| formula | symmetry | system | method | result | experimental value |
|---|---|---|---|---|---|
| orthorhombic K2NiAs2 | Cmcm, No. 63 | - | r2SCAN | largest atomic moment 0.48 μB; magnetisation 0.00 T; size of the spin polarisation at Fermi level 0.0 %; lead of parallel spins over the best other order -16.7 meV per magnetic atom | - |
| CuNiMn3O8 | R3m | - | r²SCAN+U | largest atomic moment 2.65 μB; magnetisation 0.00 T; size of the spin polarisation at Fermi level 0.0 %; lead of parallel spins over the best other order -14 meV per magnetic atom | - |
| hexagonal Ti8Ni9Si2 | P-6m2, No. 187 | - | r2SCAN | density 6.59 g/cm³; energy above competing phases 27 meV/atom; cohesive energy 5.20 eV/atom; states at Fermi level 0.85 per eV per atom | - |
| KLi2Ag3S3 | P63/mcm | - | r²SCAN+rVV10 | formation energy -0.8 eV per atom | - |
| AuCu3-type YTl3 | Pm-3m, No. 221 | (211) slab | r2SCAN | surface energy 0.7 J/m² | - |
| EuTiO3 | I4/mcm | - | PBE | formation energy -3.2 eV per atom | - |
| orthorhombic Li2ZnO2 | Fdd2, No. 43 | - | r2SCAN | density 3.79 g/cm³; cohesive energy 3.89 eV/atom | - |
| monoclinic HgAu2SnTe4 | Pc, No. 7 | - | r²SCAN+rVV10 | bulk modulus 21 GPa | - |
| SbOF | P-421m | - | PBE | volume 16 Å³ per atom | SbOF (Pnma): volume 16.62 Å³/atom (diffraction) |
| Rb2NaSbF6 | Fm-3m | - | r2SCAN | density 4.08 g/cm³; energy above competing phases 73 meV/atom; cohesive energy 3.82 eV/atom | - |
| monoclinic Si | P2/m, No. 10 | - | PBEsol | calculated band gap 0.5 eV | Si (phase not stated): band gap 1.12 eV (near room temperature) |
| rhombohedral TiOF2 | R-3, No. 148 | - | PBEsol | density 2.42 g/cm³ | TiOF2 (cubic, Pm-3m): density 3.09 g/cm³ (X-ray diffraction) |
| monoclinic SnMo2F8 | Cm, No. 8 | - | r²SCAN+U | density 3.83 g/cm³; energy above competing phases 23 meV/atom | - |
| tetragonal Fr2ScBr5 | P4/mmm, No. 123 | - | r²SCAN+rVV10 | density 4.60 g/cm³; energy above competing phases 36 meV/atom | - |
| cubic Sc3Si | Pm-3m, No. 221 | - | PBE | largest atomic moment 0.33 μB; magnetisation 0.20 T; size of the spin polarisation at Fermi level 25 %; lead of parallel spins over the best other order 4 meV per magnetic atom | - |
| tetragonal RbCaBrCl2 | P4mm, No. 99 | - | r²SCAN+rVV10 | density 2.84 g/cm³; energy above competing phases 28 meV/atom; cohesive energy 3.91 eV/atom | - |